Computed values

When Pt$_{2}$Sr (Fd-3m) is calculated with DFT-r2SCAN, the mean atomic volume is 19.9 A^3/atom.
We ran DFT-r2SCAN on C$_{2}$TiV (P4/mmm) and found that its average DOS within approximately ±0.2 eV of the Fermi level is 0.412 states/eV per atom, its average Fermi velocity is 4.574 10⁵ m/s, its G$_{Hill}$ is 218.0 GPa, its Hill-averaged Young's modulus is 522.9 GPa, its single-crystal elastic constant C11 is 572.5 GPa and its single-crystal elastic constant C12 is 164.2 GPa.
We ran EAM (force field) on NiCuAl3 (P3m1) and found that its single-crystal elastic constant C44 is 18.28 GPa, its ν (Hill average) is 0.441, its longitudinal sound velocity v$_{l}$ (polycrystalline) is 4.895 km/s, its transverse wave speed c$_{T}$ in a polycrystalline solid is 1.590 km/s and its θ$_{D}$ from the mean sound velocity is 214.4 K.
When rock-salt CaTe (Fm-3m) (at 1 GPa) is calculated with GW (G0W0 from PBE), the computed minimum vertical band gap is 3.907 eV.
When AgAl (P63/mmc) is calculated with DFT-PBEsol (remark: without LO-TO splitting), the highest Γ-point phonon frequency is 279 1/cm.
When Cd$_{2}$PbS$_{3}$ (I-4m2) is calculated with DFT-PBEsol (remark: doubtful: the cell is unstable against strain in DFT), the single-crystal elastic constant C11 is 70.51 GPa, the single-crystal elastic constant C12 is 35.17 GPa, the single-crystal elastic constant C13 is 49.14 GPa, the single-crystal elastic constant C33 is 67.27 GPa and the single-crystal elastic constant C44 is -117.3 GPa.
When KN3 (R-3m) is calculated with DFT-PBEsol, the single-crystal elastic constant C13 is 16.31 GPa, the single-crystal elastic constant C33 is 50.76 GPa, the single-crystal elastic constant C44 is 2.87 GPa, the ν (Hill average) is 0.381, the longitudinal sound velocity v$_{l}$ (polycrystalline) is 3.826 km/s and the transverse wave speed c$_{T}$ in a polycrystalline solid is 1.677 km/s.
We ran DFT-PBEsol on MgMoN2 (P63/mmc) (+2% biaxial strain in the (0001) plane) and found that its lowest zone-centre optic mode frequency (negative when imaginary) is 117.1 1/cm, its orientation-averaged phonon thermal conductivity at room temperature is 40.46 W/m-K, its κ$_{ph}$(300 K) perpendicular to the c axis is 49.48 W/m-K, its κ$_{L}$ along the c axis at room temperature is 22.41 W/m-K and its average lattice thermal conductivity of the isotopically pure crystal at room temperature is 47.77 W/m-K.
We ran DFT-PBE on Ni3In2S2 (R-3m) and found that its mean atomic volume is 16.6 A^3/atom.
When zinc-blende CdTe (F-43m) (-1.5% biaxial strain in the (110) plane, other dimensions held) is calculated with GW (G0W0 from PBEsol), the computed band-gap energy is 1.40 eV. Measurements on unstrained CdTe (zincblende, F-43m) find a band gap of 1.49 eV (298 K, direct).
We ran PET-MAD-S 1.6 (machine-learned potential) on galena (PbS) (Fm-3m) (+1.5% biaxial strain in the (111) plane) and found that its ΔE vs. the undeformed cell is 2.681 meV/atom and its mean in-plane stress (negative in compression) is 1.056 GPa.
We ran PBE+D3 on BN (boron nitride) (F-43m) (+3% biaxial strain in the (001) plane) and found that its ΔE vs. the undeformed cell is 27.44 meV/atom and its mean in-plane stress (negative in compression) is 24.04 GPa.
When tetragonal magnesium hydride (+1% uniaxial strain along [110]) is calculated with PET-OMAD-S (machine-learned potential), the mean atomic volume is 10.1 A^3/atom. Experiment gives unstrained MgH2 (P42/mnm) a volume of 10.27 Å³/atom (diffraction).
We ran SCC-DFTB (tight binding) on 4H hexagonal silver and found that its mean atomic volume is 19.3 A^3/atom. In the lab, it shows a volume of 18.04 Å³/atom (diffraction).
When B$_{8}$Y$_{3}$Zr (P6/mmm) is calculated with DFT-PBE, the mean atomic volume is 11.6 A^3/atom.
We ran DFT-PBEsol on zinc-blende ZnS (F-43m) (at 2.5 GPa) and found that its G$_{Hill}$ is 34.68 GPa, its Hill-averaged Young's modulus is 92.26 GPa, its single-crystal elastic constant C11 is 117.9 GPa, its single-crystal elastic constant C12 is 76.84 GPa and its single-crystal elastic constant C44 is 49.28 GPa. As measured, ZnS (cubic, F-43m) at ambient pressure has a shear modulus of 31.5 GPa, a C11 of 104 GPa (single crystal) and a C12 of 61.3 GPa. As measured, ZnS (sphalerite, F-43m) at ambient pressure has a C44 of 44.6 GPa (single crystal, 298 K). As measured, ZnS (zincblende, F-43m) at ambient pressure has a Young's modulus of 75 GPa.